According to r2SCAN, Ba3FeSn2O9 (P-3m1) (at 10 GPa) has a lattice constant a of 5.654 angstrom, a lattice parameter c of 6.934 angstrom, a crystal density of 7.346 g/cm3, a mean nearest-neighbor separation of 2.136 angstrom, a minimum distance from O to its nearest neighbors of 1.931 angstrom and a longest O bond length in the first coordination shell of 2.048 angstrom.
At the rSCAN level, NiCu (C2) (remark: doubtful: it includes the strain energy of another functional's geometry) shows a formation energy of 0.05 eV/atom.
According to PET-OMat-S (machine-learned potential), MgRh6Pd (C2/m) has a frequency of the lowest Γ-point optical mode (negative values denote imaginary frequencies) of 118.7 cm^-1.
According to r2SCAN, HfTi2B4 (Immm) has a near-Fermi-level density of states (DOS, window half-width ≈ 0.2 eV) of 0.287 states/eV per atom, a Hill-averaged shear modulus GH of 222.5 GPa, a Hill-averaged Young's modulus of 505.1 GPa, a Poisson's ratio νH in the Hill approximation of 0.135, a polycrystalline longitudinal sound velocity of 8.499 km/s and a transverse sound velocity vt of the polycrystalline aggregate of 5.521 km/s.
At the AM05 level, B2 strontium sulfide shows a volume of 23.7 Å^3/atom. Experimentally, SrS (Fm-3m) has a volume of 27.26 Å³/atom (diffraction).
At the LDA level, LiScNiSi (F-43m) shows a formation energy of -0.73 eV/atom.
At the vdW-DF level, SrCaZnP2 (Cmc2_1) (remark: doubtful: it includes the strain energy of another functional's geometry) shows a formation energy of -1.13 eV/atom.
According to EAM (force field), Co2NiPd (P4/nmm) has a Hill-averaged shear modulus GH of 58.38 GPa, a Hill-averaged Young's modulus of 157.8 GPa, a C11 of 269.0 GPa, a C12 of 108.2 GPa, a C13 of 162.1 GPa and a C33 of 192.2 GPa.
At the SCC-DFTB+LJ (tight binding) level, graphite (C) (P63/mmc) (+1.5% uniaxial strain along [1-100]) shows a theoretical bandgap energy of 0.00 eV. In experiments on unstrained C (graphite, P63/mmc), the band gap is 0.0 eV (0 K).
At the r2SCAN level, MgSiO3 (P21/c) (+1% biaxial strain in the (100) plane) shows an energy relative to the unstrained structure of 1.198 meV/atom, an average in-plane stress (σxx + σyy)/2 (tensile > 0) of 1.775 GPa and a directionally averaged hole effective mass (harmonic mean) of 6.328 m0.
At the LDA level, IrRh3 (Pm-3m) shows a volume of 13.4 Å^3/atom.
At the r2SCAN+D3(BJ) level, C46H44N6Se2 (P-1) shows a formation energy of -0.01 eV/atom.
According to PBEsol, BaAg2 (Imma) (at the lattice parameters of BaZn2) has an incompressibility of 63 GPa.
According to v2-sregTM, VNi2Si3 (Fmmm) has a near-Fermi-level density of states (DOS, window half-width ≈ 0.4 eV) of 0.440 states/eV per atom, a DOS spin polarization near EF of 1.88 % and a highest spin moment of any atom of 0.665 μB.
According to HSE06+D3, ScHI2 (R3m) (+4.5% shear strain between [1-100] and [0001]) has a theoretical minimum direct band gap of 3.316 eV, a directionally averaged hole effective mass (harmonic mean) of 0.810 m0, an energy relative to the unstrained structure of 0.615 meV/atom and a stress in shear of 0.195 GPa.
According to r2SCAN+D3(BJ)-ATM, VSiC2 (P3m1) (-1% strain applied along the [11-20] axis) has a near-Fermi-level density of states (DOS, window half-width ≈ 0.4 eV) of 0.349 states/eV per atom.
At the HSE06 level, In2AlGaP2As2 (Ima2) shows a crystal density of 4.616 g/cm3, a mean nearest-neighbor separation of 2.450 angstrom, a lattice constant a of 8.179 angstrom, a cell length b of 8.185 angstrom and a lattice parameter c of 11.57 angstrom.
According to PBEsol, MgNi5Sn (P4/mmm) (remark: without LO-TO splitting) has a top zone-centre optical mode of 371 cm^-1.
At the r2SCAN level, Ba4PtSI2 (P2/m) shows a theoretical bandgap energy of 0.00 eV.
According to OFR2, FeBr4 (I-42m) has a theoretical bandgap energy of 0.00 eV.
According to HSE06, Hf6C3N (C2) has a formation energy of -1.03 eV/atom.
At the SG4 level, LaGa2 (P6/mmm) ([1-100] axis strained by +2%, remaining dimensions unchanged) shows a frequency of the lowest Γ-point optical mode (negative values denote imaginary frequencies) of 65.14 cm^-1.
According to PBEsol, Ti2NbCo6Ni3 (R3m) has a frequency of the lowest Γ-point optical mode (negative values denote imaginary frequencies) of 141.6 cm^-1.
According to DD-r2SCANH, CsZnCdBO3Cl2 (R3) (at 0.5 GPa) has a theoretical minimum direct band gap of 7.616 eV.